compound  space group  system  method  result  experiment
GaInN2  Cm, monoclinic  +0.5% strain applied along the [001] axis  GFN1-xTB (tight binding)  volume 14.9 Å³ per atom  -
hexagonal BN  -  +2.4% (0001) biaxial strain, out-of-plane dimension fixed  rVV10  calculated smallest direct gap 3.371 eV  BN (hexagonal (h-BN), P63/mmc): smallest direct gap 6.4 eV (film, 300 K, photocurrent spectroscopy)
Ti2S3Se  P3m1, trigonal  constrained to the Hf2S3Se lattice  hybrid DFT (HSE06)  calculated band gap 0.66 eV  -
Al2NiNb  I-4m2, tetragonal  constrained to the NbRuAl2 lattice  DFT (PBEsol)  magnetic moment 0.00 μB per atom  -